DFT results

At the PBEsol level, GaAl6Sb7 (R3m) shows a theoretical width of the largest electronic gap close to EF of 0.683 eV and a theoretical energy of the lowest unoccupied state relative to the highest occupied state of 0.683 eV. According to PBEsol+DMFT, CuF₆Sb (R3̄) has a max. long-lived d moment (PM state) of 0.003 μ_B and a largest unscreened (instantaneous) d-shell local moment of 0.160 μ_B. According to PBEsol, Cr₃Mo₂N₄Ta₃ (P4mm) has a density of states within about 0.4 eV of the Fermi energy of 0.377 states/eV per atom, a spin polarization near the Fermi level of 11.19 % and a largest local spin magnetic moment μ_spin of 1.792 μ_B. At the PBEsol level, Co₄Ti₃V (P4/mmm) shows a volume per atom of 12 A^3/atom. At the PBEsol level, TiTaMo2 (Cmcm) shows a volume per atom of 16 A^3/atom. According to PET-OMat-S (machine-learned potential), a neutral Mn_Nb center (site 4 of 5) in MnNb₁₄W (P4/mmm) (32 atoms per supercell, pure elements as reference) has a ΔEf of 0.1 eV. According to LDA, a W_Ta center in L12 Ir₃Ta (Pm3̄m) (site fraction 1/8) has a density of states within about 0.4 eV of the Fermi energy of 0.403 states/eV per atom. According to r2SCAN+D3(BJ), a two-dimensional crystal of Al₂Mg₂S₂Se₃ (P3̄m1) (2-layer stack) has a theoretical minimum direct energy gap of 2.201 eV. At the r2SCAN+SOC level, the (101̄0) face of B₆HfSc₂ (P6/mmm) (t_film = 9.4 Å) (remark: doubtful: it includes the strain energy of another functional's geometry) shows a surface formation energy of 3.1 J m-2. At the vdW-DF-cx level, BaMo₂Se₃W (P2₁/m) (remark: doubtful: it includes the strain energy of another functional's geometry) shows an enthalpy of mixing ΔH_mix from the P63/m end members BaMo₃Se₃ and BaW₃Se₃ of -1.338 meV per atom. At the HSE06 level, the (112̄0) face of AsAu₂PSr₂ (P6̄m2) (t_film = 6.6 Å) (remark: doubtful: it includes the strain energy of another functional's geometry) shows a surface formation energy of 0.8 J m-2. At the r2SCAN+rVV10 level, a neutral V_O center in B₂CoGaO₆ (R3̄) (40 atoms per supercell, pure elements as reference) shows a ΔEf of 5.7 eV. At the HSE06 level, a Re_Fe center in L12 Fe₃Ge (site fraction 1/24) shows a density of states within about 0.4 eV of the Fermi energy of 0.340 states/eV per atom, a spin polarization near the Fermi level of -15.04 %, a total spin magnetic moment of the cell of 65.55 μ_B and a largest local spin magnetic moment μ_spin of 3.047 μ_B. According to HSE06, Ge₄Ni₅Pd₃ (Pm) has a density of states within about 0.4 eV of the Fermi energy of 0.335 states/eV per atom. At the r2SCAN+SOC level, a Sn_Ti center in In₅Ti₂ (P4/mbm) (site fraction 1/8) (remark: doubtful: it includes the strain energy of another functional's geometry) shows a ΔE_sub of 1.8 eV. At the r2SCAN level, a neutral O vacancy (next to 1 Ti) in K2TiFeO6 (P4mm) (40-atom cell) (remark: doubtful) shows a density of states within about 0.4 eV of the Fermi energy of 0.153 states/eV per atom, a spin polarization near the Fermi level of 34.78 % and a total spin magnetic moment of the cell of 11.01 μ_B. At the LDA level, NiP₂Y (I4̄m2) shows a density of states within about 0.2 eV of the Fermi energy of 0.325 states/eV per atom and an avg. Fermi velocity vF of 5.954 10⁵ m/s. At the HSE06 level, a neutral V_P center in Li₂Na₂P₂Sr (R3̄m) (49-atom simulation cell) shows a largest local spin magnetic moment μ_spin of 0.015 μ_B. According to WC, a Nb_Zr center in PdSiZr (Pnma) (site fraction 1/8) (remark: doubtful: it includes the strain energy of another functional's geometry) has a ΔE_sub of 1.0 eV. According to PET-OMat-S (machine-learned potential), the (100) surface of VW4Si3 (I4/mcm) (9.6 Å film) has a surface formation energy of 2.8 J m-2. At the MACE-MPA-0 (machine-learned potential) level, a neutral Liᵢ center in Ge₃Si₁₃ (Pmm2) (Ge-rich environment, 32 atoms per supercell) shows a ΔEf of 0.1 eV. According to HSE06, the (101̄0) face of KRhTe₂ (P3̄m1) (t_film = 10.6 Å) has an EA of 3.8 eV. At the r2SCAN+D3(BJ) level, Ba₂Si (Pnma) shows a volume per atom of 38 A^3/atom. At the PBEsol level, a film with its surfaces parallel to the (010) planes of KLi₂Sb (roughly 14 angstroms thick, using the ordered phase's crystallographic axes, outermost lithium atoms replaced by indium) shows a theoretical band-gap energy of 0.6 eV. At the HSE06 level, an O_N center (next to 5 Al and 1 Ga) in Al₂GaN₃ (P4/nmm) (site fraction 1/24) (remark: doubtful: it includes the strain energy of another functional's geometry) shows a ΔE_sub of -0.9 eV. According to r2SCAN, a Ce_Hf center in m-HfO₂ (site fraction 1/8) (remark: doubtful: two programs disagree under PBEsol) has a ΔE_sub of 1.1 eV. At the r2SCAN50 level, a P_O center in CaO (P6₃/mmc) (site fraction 1/16) (remark: doubtful) shows a theoretical width of the largest electronic gap close to EF of 4.437 eV. Experiment gives undoped CaO (Fm-3m) a band gap of 7.0 eV. According to HSE06, the (001) face of AgNiO₂ (C2/c) (t_film = 9.9 Å) (remark: doubtful) has a theoretical band-gap energy of 1.0 eV. According to MACE-MPA-0 (machine-learned potential), the (11-20) surface of LiNbO2 (R3m) (7.2 Å film) has a surface formation energy of 1.5 J m-2. According to r2SCAN+D3(BJ), ScBi4SbTe9 (Cm) has an average spacing between adjacent layers of 10.44 Å. According to HSE06, a Pb_In center (next to 4 Ga and 8 In) in BiGaIn₆ (P4/mmm) (site fraction 1/24) (remark: doubtful: it includes the strain energy of another functional's geometry) has a ΔE_sub of 0.2 eV. At the TASK level, CdS₅Zn₄ (Cm) shows a theoretical width of the largest electronic gap close to EF of 3.437 eV and a theoretical energy of the lowest unoccupied state relative to the highest occupied state of 3.437 eV. Measurements on CdS5Zn4 (alloy, F-43m) find a band gap of 3.25 eV (film, 190 nm, optical absorption).